DFT results

Experiment gives Au (Fm-3m) a shear modulus of 28 GPa (fcc, 293 K), a Young's modulus of 82.7 GPa (fcc), a C11 of 192.44 GPa (single crystal, 296.5 K) and a C12 of 157 GPa (single crystal, 298 K, adiabatic). GGA-PBEsol gives Au (space group Fm-3m) a density of states within about 0.2 eV of the Fermi energy of 0.283 states/eV per atom, a mean Fermi speed of 13.38 10⁵ m/s, a GH of 24.62 GPa, a VRH-averaged elastic modulus E of 70.58 GPa, an elastic stiffness constant C11 of 195.3 GPa and an elastic stiffness constant C12 of 168.2 GPa. GGA-PBE gives AlB4Zr (space group Pmmm) a density of states within about 0.2 eV of the Fermi energy of 0.161 states/eV per atom, a GH of 134.1 GPa, a VRH-averaged elastic modulus E of 333.3 GPa, a Poisson's ratio (Voigt–Reuss–Hill average) of 0.243, a polycrystalline longitudinal elastic wave velocity vl of 9.141 km/s and an isotropic aggregate VS of 5.324 km/s. PBE+D3(BJ) predicts that ordered Hg3P0.5As0.5 (space group P-6m2) (at 0.5 gigapascals) has a density of states within about 0.2 eV of the Fermi energy of 0.467 states/eV per atom. PW91 gives PtSi5W2 (space group P4/mmm) a density of states within about 0.2 eV of the Fermi energy of 0.706 states/eV per atom. LDA (VWN) predicts that Ag7In3 (space group P3m1) (uniaxial strain ε = -0.8% along [0001]) has a density of states within about 0.2 eV of the Fermi energy of 0.352 states/eV per atom. WC predicts that rutile tungsten(IV) oxide (space group P42/mnm) has a density of states within about 0.2 eV of the Fermi energy of 0.287 states/eV per atom. GGA-PBEsol gives CoMn2O3 (space group P-3m1) a density of states within about 0.2 eV of the Fermi energy of 0.685 states/eV per atom, a spin polarization P close to the Fermi level of 1.33 % and a largest on-site spin moment of 4.094 Bohr magnetons. Experimentally, unstrained HfC (B1 NaCl, Fm-3m) has a C12 of 114 GPa (298 K) and a C44 of 180 GPa (298 K). Experimentally, unstrained HfC (Fm-3m) has a shear modulus of 193 GPa (polycrystal, 298 K, C/Hf 0.967, adjusted to zero porosity), a Young's modulus of 421 GPa (298 K) and a C11 of 500 GPa. AM05 gives hafnium(IV) carbide (HfC) (space group Fm-3m) (constrained to the TaC lattice) a density of states within about 0.2 eV of the Fermi energy of 0.136 states/eV per atom, a GH of 248.9 GPa, a VRH-averaged elastic modulus E of 616.5 GPa, an elastic stiffness constant C11 of 862.6 GPa, an elastic stiffness constant C12 of 158.3 GPa and an elastic stiffness constant C44 of 196.7 GPa. r²SCAN predicts that OSm (space group P63/mmc) (at 12 gigapascals) has a density of states within about 0.2 eV of the Fermi energy of 0.716 states/eV per atom, a mean Fermi speed of 1.094 10⁵ m/s, a spin polarization P close to the Fermi level of 88.16 % and a largest on-site spin moment of 5.356 Bohr magnetons. GGA-PBEsol predicts that SnBiSbSe4 (space group R3m) (-1% uniaxial strain along [0001]) has a density of states within about 0.2 eV of the Fermi energy of 0.298 states/eV per atom, a total energy per atom referenced to zero strain of 0.236 meV/atom and a uniaxial stress (tension positive) of -0.298 GPa. vdW-DF-cx predicts that FePtPdNi (space group R3m) (+2% biaxial strain in the (10-10) plane, other dimensions held) has a density of states within about 0.2 eV of the Fermi energy of 1.004 states/eV per atom, a mean Fermi speed of 3.418 10⁵ m/s, a spin polarization P close to the Fermi level of -52.37 % and a largest on-site spin moment of 2.861 Bohr magnetons. In experiments on Ni (Fm-3m), the ordered moment is 0.62 μB (for Ni, neutron scattering). GGA-PBEsol gives bcc nickel a density of states within about 0.2 eV of the Fermi energy of 1.667 states/eV per atom, a mean Fermi speed of 2.652 10⁵ m/s, a spin polarization P close to the Fermi level of -63.14 % and a largest on-site spin moment of 0.552 Bohr magnetons.